Simulation summary

[r2SCAN meta-GGA] La₂Ni₄ZnGe₃ (P4̄m2, tetragonal): formation enthalpy = -0.64 eV per atom
[r2SCAN meta-GGA] post-perovskite magnesium metagermanate (Cmcm, orthorhombic), +0.5% biaxial strain in the (100) plane: calculated smallest direct gap = 3.626 eV [experimental value: unstrained MgGeO3 (Pbca): optical gap 5.68 eV (polycrystal, 295 K, diffuse reflectance)]
[evGW0@r2SCAN] SnSi₃ (Cm, monoclinic): calculated E_gap = 0.92 eV
[vdW-DF2] BaRaCaWO₆ (F4̄3m, cubic): Poisson's ratio (Voigt–Reuss–Hill average) = 0.256, polycrystalline P-wave velocity = 5.192 km/s, shear sound speed (polycrystalline) = 2.971 km/s, θD from the mean sound velocity = 388.5 K